Compound; Symmetry; Case; Theory; Calculated VBM–CBM gap [eV]; measured
trigonal Ti4Al2CN; P-3m1, trigonal; -; LDA; 0.00; -
3R-MoSe2; R3m; sheet, 2 layers; PBE0@PBE; 2.26; MoSe2 (R3m): optical gap = 1.54 eV (nanostructure, 1 layer, photoluminescence)
monoclinic GST-225 (Ge2Sb2Te5); Cm, monoclinic; -; HSEsol; 0.00; Ge2Sb2Te5 (phase not stated): optical gap = 0.5 eV (polycrystal, optical absorption)
rhombohedral WSSe; R3m, rhombohedral; sheet, number of layers: 1; LDA; 1.76; WSSe (R3m): optical gap = 1.77 eV (film, 1 layer, 295 K, micro-photoluminescence peak)
orthorhombic sodium fluoborate; -; (001) face, 3.4 Å thin film; HSE06@PBE; 9.64; -
CrB-type calcium monosilicide; -; (100) face, 13.5 Å thin film; r2SCAN; 0.00; -
rhombohedral PdPtSTe; R3m, rhombohedral; sheet, number of layers: 1; LDA; 0.00; -
monoclinic Sn2Si3Ge5; C2, monoclinic; -; PBEsol; 0.42; -
hexagonal tripotassium antimonide; -; -; PBEsol; 0.42; band gap = 1.1 eV (hexagonal, n-type photocathode)
hexagonal Nb3VN4; P-6m2, hexagonal; (11-20) face, 7.3 Å thin film; PBE; 0.00; -
triclinic Ga2ScAlO6; P1, triclinic; -; r2SCAN; 3.82; -
monoclinic Ge4BiSb3Se10; Pm, monoclinic; -; WC; 0.00; -